DFT results

AsScSeTe2 (R3m, #160) by r²SCAN+rVV10 → formation enthalpy -0.82 eV per atom
HfMn2 (P63/mmc, #194) by MACE-MPA-0 (machine-learned potential) → cell volume per atom 14.2 Å³/atom [experiment: volume = 14.79 Å³/atom (diffraction)]
ordered Hg0.8Zn0.2S (I-4m2, #119) by PBE+D3 → formation enthalpy -0.37 eV per atom
BiNa3O4 (Cmmm, #65), biaxial ε_∥ = -1.6%, (001) plane by HSE06@PBE → computed E_g^dir 2.501 eV [experiment: unstrained BiNa3O4 (monoclinic, P2/c): band gap = 2.61 eV (powder)]
AlIn2PSb2 (I-4m2, #119) by r²SCAN → computed energy band gap 0.66 eV
C2GaSn (R-3m, #166), at 7.5 GPa by GGA-PBE → cell volume per atom 11.7 Å³/atom
AgGaO2 (P3m1, #156) by r²SCAN+D4 → cell volume per atom 13.1 Å³/atom [experiment: AgGaO2 (Pna21): volume = 13.59 Å³/atom (293 K, diffraction)]
O4RbTiY (I4mm, #107) by GGA-PBEsol → volumetric mass density 4.366 g/cm^3, average distance from each atom to its closest neighbor 2.140 Å, a-axis lattice constant 3.563 Å, cell parameter along the c axis 17.16 Å, average distance from the Y site to its 8 nearest neighbors 2.465 Å
zinc-blende InP (F-43m), +1.2% shear strain between [110] and [001] by Vashishta (force field) → ΔE vs. the undeformed cell 0.421 meV atom⁻¹, shearing stress (τ) 0.445 GPa
PdSiV (P-62m, #189) by PET-OMat-S (machine-learned potential) (remark: not the ground state) → compression modulus 157 GPa
GaNaSeTe (R3m, #160) by rev-vdW-DF2 (remark: doubtful: it includes the strain energy of another functional's geometry) → formation enthalpy -0.17 eV per atom
AlBNAs (R3m) by PET-OMAD-S (machine-learned potential) → cell volume per atom 12.4 Å³/atom
CoCrO4 (Pnma, #62) by GGA-PBEsol → formation enthalpy -1.48 eV per atom
GeHf5N8 (I-4, #82) by GGA-PBE → m_h* (harmonic average over directions) 1.632 mₑ
Tl9Sb2AsS9 (P3m1), +1% biaxial strain in the (11-20) plane by PET-OMAD-S (machine-learned potential) → ΔE vs. the undeformed cell 0.639 meV atom⁻¹, direction-averaged in-plane stress σ_ip (positive for tension) 0.371 GPa
Al5InN6 (P3m1, #156), at 10 GPa by DFT-LDA → computed E_g^dir 1.551 eV
Cl2Mn (C2/m, #12) by GGA-PBE → maximum local spin moment 4.332 Bohr magnetons
Fe3Sb (Pm-3m, #221) by r²SCAN → DOS near E_F (about ±0.2 eV) 0.494 states/eV per atom, ⟨v_F⟩ 4.922 10⁵ m/s, spin polarization P close to the Fermi level -33.84 %, maximum local spin moment 2.731 Bohr magnetons
ordered Mo0.75W0.25Te2 (Imm2, #44) by SCAN → computed E_g^dir 1.042 eV
Ag2NaNbS4 (I-42m, #121) by DFT-LDA → CBM effective mass 0.45 mₑ
Mo (Im-3m, #229) by GGA-PBE → compression modulus 261 GPa [experiment: bulk modulus = 272.5 GPa (bcc)]
Sc3InN4 (P4/mmm) by GGA-PBEsol → a-axis lattice constant 3.191 Å, cell parameter along the c axis 9.089 Å, volumetric mass density 5.486 g/cm^3, average distance from each atom to its closest neighbor 2.225 Å
ordered Zr0.5Ti0.5Si (Pmn21, #31), +2% biaxial strain parallel to (010), zero out-of-plane strain by r²SCAN → DOS near E_F (about ±0.2 eV) 0.286 states/eV per atom
ZrCo6Ge3Si3 (P-6m2), at 6 GPa by WC → DOS near E_F (about ±0.4 eV) 0.655 states/eV per atom